A (1 0 0)-oriented surface of tetragonal zirconium tungsten germanide (Zr₂WGe₂) (P4/mbm) (10.2 Å thick layer) was studied in PBEsol, where its electron work function equals 4.00 eV.

Within PET-MAD-S 1.6 (machine-learned potential), a (1 0 0)-oriented surface of orthorhombic cesium lithium antimonide (CsLi₂Sb) (Pmmn) (9.5 Å thick layer) is found to have a surface energy σ of 0.50 J/m².

Neutral In(Bi) in monoclinic Bi₂InSe₄I (C2/m) (24 atoms per supercell) was studied in evGW@r²SCAN, where its computed largest spacing between adjacent energy levels near the Fermi level equals 1.825 eV and its computed electronic gap between occupied and empty levels equals 1.825 eV.

Neutral v(Sb) (next to 1 Ga and 3 In) in monoclinic In₃GaP₂Sb₂ (Pm) (32 atoms per supercell) was studied in r²SCAN+D3(BJ)+SOC, where its mean density of states in a window of roughly ±0.4 eV centred on E_F equals 0.130 states/eV per atom.

Within HSE06, neutral v(Y) in tetragonal yttrium platinum copper germanide (Y₂Pt₃CuGe₄) (P4̄m2) (supercell size: 30 atoms, reference: pure elements) (remark: doubtful: it includes the strain energy of another functional's geometry) is found to have an E_f of 4.60 eV.

The (110) surface of Co2Hf3Si4 (C2/m) (7.1 Å film) was studied in HSE06 (remark: doubtful: it includes the strain energy of another functional's geometry), where its surface energy σ equals 2.12 J/m².

Within r²SCAN+SOC, tetragonal Cs₂SnBr₄I₂ (I4/mmm) (remark: doubtful: it includes the strain energy of another functional's geometry) is found to have an E_f of -1.45 eV/atom.

Within HSE06, tetragonal intermetallic Ti₄CoZn₃(1 1 0) (P4/mmm) (6.4 Å thick layer) is found to have a mean density of states in a window of roughly ±0.2 eV centred on E_F of 0.381 states/eV per atom, a spin polarisation in the vicinity of the Fermi level of -44.81 % and a maximum local spin moment of 1.895 Bohr magnetons.

The (001) surface of Rh5In6 (Immm) (13.6 Å film) was studied in PBEsol, where its electron work function equals 4.56 eV.

Within r2SCAN, rhombohedral La₂SbSe(112̄0) (R3̄m) (6.6 Å thick layer) is found to have a mean density of states in a window of roughly ±0.2 eV centred on E_F of 0.425 states/eV per atom.

orthorhombic calcium zinc cadmium nitride (Ca₄ZnCdN₄) (Cmmm) was studied in PBEsol, where its electron effective mass equals 1.03 m_e.

Within HSE06, Sn(Ge) in tetragonal Cu₂CdGeSe₄ (substitution level 1/8) is found to have a computed largest spacing between adjacent energy levels near the Fermi level of 0.867 eV and a computed electronic gap between occupied and empty levels of 0.867 eV. In the lab, undoped Cu2CdGeSe4 (I-42m) shows a band gap of 1.29 eV (300 K).

Neutral Pb(Te) in rhombohedral Pb₂STe (R3̄m) (32 atoms per supercell) was studied in LDA, where its computed electronic gap between occupied and empty levels equals 0.000 eV.

Within HISS+SOC, a (0 1 0)-oriented surface of orthorhombic sodium platinum sulfide (Na₂PtS₂) (Immm) (6.6 Å thick layer) is found to have an ionization potential (IP) of 5.71 eV.

A neutral Zr vacancy in HfZr2B6 (P-31m) (27-atom cell) was studied in LDA, where its mean density of states in a window of roughly ±0.4 eV centred on E_F equals 0.186 states/eV per atom.

Within HSE06, hexagonal YScCSe(112̄0) (P6₃mc) (9.0 Å thick layer) is found to have a computed direct band gap of 1.037 eV.